SnNb2C MAX phase (space group P6_3/mmc, hexagonal) / r²SCAN / lattice parameter along the a axis: 3.265 Å / cell parameter along the c axis: 13.7842 Å [measured: a = 3.247, c = 13.771 Å (293 K, powder X-ray diffraction)]
In4IrSr (space group Pmma, orthorhombic), a > c > b / r²SCAN / lattice parameter along the a axis: 8.696 Å / length of lattice vector b: 4.344 Å / cell parameter along the c axis: 7.699 Å
Be-Ti co-doped wurtzite AlN with 12.5% Be and 12.5% Ti on the cation sites, fully relaxed, single Al36Be6Ti6N48 SQS / GGA-PBEsol (remark: not checked against measurements) / unit-cell edge length a: 3.117 Å / cell parameter c: 4.892 Å
MoZrGe (space group Pnma, orthorhombic), lattice parameters b < a < c / r²SCAN / lattice parameter along the a axis: 7.029 Å / length of lattice vector b: 3.573 Å / cell parameter along the c axis: 8.344 Å
Li-Ti co-doped wurtzite GaN with 12.5% Li and 25% Ti on the cation sites, fully relaxed, single Ga30Ti12Li6N48 SQS / LDA (remark: not checked against measurements) / unit-cell edge length a: 3.204 Å / cell parameter c: 5.043 Å
Al0.83Sc0.17N in the flat-layer P6_3/mmc-type hexagonal structure (planarity imposed), 2.08% of cation sites occupied by Y, fully relaxed, single Al39Sc8YN48 SQS / GGA-PBEsol (remark: not checked against measurements) / unit-cell edge length a: 3.385 Å / cell parameter c: 4.227 Å
polar orthorhombic (Pca21) HfO2 with Al on 6.25% of the cation sites and compensating vacancies on 1.56% of the O sites, stress-free, one quasi-random Hf30Al2O63 cell / r2SCAN+rVV10 (remark: not checked against measurements) / unit-cell edge length a: 5.223 Å / unit-cell dimension along the b axis: 4.998 Å / cell parameter c: 5.033 Å
Mg-Si co-doped wurtzite GaN with 16.7% Mg and 16.7% Si on the cation sites, (0001) film, 0% epitaxial strain, one Ga32Mg8Si8N48 SQS supercell / r²SCAN (remark: not checked against measurements) / unit-cell edge length a: 3.171 Å / cell parameter c: 5.134 Å